Computed values

monoclinic CuNiTe2O6 (space group P21/c) was studied in a study of an altermagnet's splitting in HSE06 (with r²SCAN's k-mesh correction) (remark: from a coarse k-mesh), where its HSE06-calculated average altermagnetic (AM) splitting of opposite-spin bands equals 0.060 eV.

triclinic VNbO2F4 (space group P1) was studied in r²SCAN+rVV10, where its volume equals 13.6 Å3/atom.

triclinic Pb3SiO5 (space group P1) was studied in r²SCAN+rVV10, where its net magnetic moment μ equals 0.00 μB per atom.

Within HSE06, rhombohedral Rb2SnC2O6 (space group R-3m) is found to have a calculated energy gap of 4.03 eV.

Within r²SCAN, rhombohedral Ag3LaF12 (space group R3) is found to have a volume of 15.6 Å3/atom.

Within r²SCAN, rhombohedral Mg3SeO6 (space group R-3) is found to have a crystallographic density Dx of 4.04 g/cm³, an energy above the convex hull of competing phases of 14 meV per atom and an E_coh of 4.59 eV/atom.

triclinic CdCaB2O5 (space group P-1) was studied in r²SCAN, where its E_form equals -2.56 eV/atom.

orthorhombic LuSBr (space group Cmcm) was studied in r²SCANh, where its net magnetic moment μ equals 0.00 μB per atom.

TiO2 (space group P21/c) was studied in r²SCAN, where its E_form equals -3.31 eV/atom. In the lab, TiO2 (phase not stated) shows a formation enthalpy of -909 kJ/mol (298 K).

Ra2LaPaO6 (space group Fm-3m) was studied in HSE06, where its E_form equals -3.31 eV/atom.

Within r²SCAN+U, BaMnCl5 (space group P4/mmm) is found to have a net magnetic moment μ of 0.57 μB per atom.

Within r²SCAN+rVV10, LiMg3S2Br3 (space group P3m1) (no spin) is found to have a volume of 21.7 Å3/atom.

Within r²SCAN+U, rhombohedral V5Li3O8 (space group R-3m) is found to have a crystallographic density Dx of 4.56 g/cm³ and an energy above the convex hull of competing phases of 1 meV per atom.

Within HSE06, orthorhombic BeSiO3 (space group Aem2) (remark: without LO-TO splitting) is found to have a maximum zone-center phonon frequency (no LO-TO splitting) of 1136 cm^-1.

Within r²SCAN, tetragonal SnIr2Zr2 (space group P4/mbm) is found to have a crystallographic density Dx of 11.98 g/cm³, an E_coh of 6.60 eV/atom and a DOS(EF) of 0.20 per eV per atom.

Within HSE06, trigonal HfRb2F6 (space group P-3m1) is found to have an E_form of -3.56 eV/atom.

LiAgI2 (space group I41/amd) was studied in HSE06, where its calculated minimum direct band gap equals 3.67 eV.

cubic Co4B6O13 (space group I-43m) was studied in r²SCAN+U, where its calculated minimum direct band gap equals 3.73 eV.

Within HSE06, LiMgAs (space group P4/nmm) is found to have a calculated energy gap of 2.01 eV.

Within r²SCAN, TbNi2Sb2 (space group I4/mmm) (remark: 4f moments left out) is found to have a net magnetic moment μ of 0.00 μB per atom.

hexagonal Pt3Mg2Sr (space group P6/mmm) was studied in r²SCAN, where its crystallographic density Dx equals 10.29 g/cm³, its energy above the convex hull of competing phases equals 77 meV per atom, its E_coh equals 4.54 eV/atom and its DOS(EF) equals 0.41 per eV per atom.

Within r²SCAN, kieserite (MgSO4·H2O) is found to have a bulk modulus B0 of 58 GPa. As measured, it has a bulk modulus of 48.1 GPa (high-pressure XRD).

triclinic Sn2P2S6 (space group P-1) was studied in HSE06, where its calculated minimum direct band gap equals 2.81 eV.

tetragonal Ni3Mn2P3 (space group I4/mmm) was studied in r²SCAN+rVV10, where its volume equals 12.8 Å3/atom.